triclinic ZnGaAlSe3Te (P1, #1) / GW (G₀W₀@r²SCAN) / theoretical min. direct gap: 2.959 eV
tetragonal ordered Ge0.25Si0.75C (P-4m2, #115), under uniaxial strain of +1.5% in the [001] direction / HISS / theoretical min. direct gap: 2.894 eV
Al2SnTe (I-42d) / evGW0@r²SCAN / theoretical min. direct gap: 1.799 eV
trigonal Pb3Mg3Se5Te (P3m1, #156), lattice fixed to that of Cd3Mg3Se5Te / CAM-B3LYP / theoretical min. direct gap: 4.052 eV
orthorhombic B2NP (Pmc21, #26), under biaxial strain of -3.6% in the (100) plane / DFT (PBEsol) / theoretical min. direct gap: 0.422 eV
monoclinic RbTlPdF3Br (Pm, #6) / DD-r²SCANH / theoretical min. direct gap: 4.482 eV
tetragonal HfSn3O8 (P-4m2, #115), under uniaxial strain of -0.5% in the [001] direction / DD-r²SCANH / theoretical min. direct gap: 5.514 eV
orthorhombic Rb4HCl3 (Cmmm, #65), under 2 GPa pressure / M11 / theoretical min. direct gap: 9.439 eV
tetragonal MgBeSi2As4 (I-4, #82) / BEEF-vdW / theoretical min. direct gap: 1.345 eV
Sc2GaN3 (P-3m1), +0.5% biaxial strain in the (0001) plane / TASK / theoretical min. direct gap: 2.906 eV
trigonal MgZn5S4Te2 (P3m1, #156) / rVV10 (remark: doubtful: the gap is so narrow that the bands may be crossed or inverted) / theoretical min. direct gap: 0.088 eV
rhombohedral ZnHfO3 (R-3, #148) / GW (G₀W₀@r²SCAN) / theoretical min. direct gap: 6.038 eV
trigonal IrTeBr (P3m1, #156) / HSE06+D3(BJ) / theoretical min. direct gap: 2.075 eV / directionally averaged hole effective mass (harmonic mean): 0.620 mₑ
kesterite-type Cu2ZnSnSe4 / mBEEF (remark: doubtful: the gap is so narrow that the bands may be crossed or inverted) / theoretical min. direct gap: 0.109 eV; vs lab value: band gap 1.0 eV (kesterite, approximate value)
scheelite-type CaMoO4 (I41/a, #88), under biaxial strain of -2% in the (001) plane / r2SCAN meta-GGA / theoretical min. direct gap: 3.814 eV; vs lab value: unstrained CaMoO4 (tetragonal scheelite, I41/a): band gap 4.5 eV (single crystal, optical absorption)
GeC (Imm2) / HSE03 / theoretical min. direct gap: 2.193 eV